Computed values

CuInTe2 (I-42d), +0.75% biaxial strain in the (110) plane / PBE / lattice parameter a 6.301 Å / unit cell dimension c 12.73 Å / ρ_calc 5.697 g cm⁻³ / ⟨d_NN⟩ 2.678 Å / shortest Te–X distance (X in the first shell) 2.615 Å / longest Te bond length in the first coordination shell 2.874 Å [measured: unstrained CuInTe2 (I-42d): a = 6.18, c = 12.39 Å (polycrystal, 300 K, X-ray diffraction); unstrained CuInTe2 (chalcopyrite, I-42d): density = 6 g/cm³]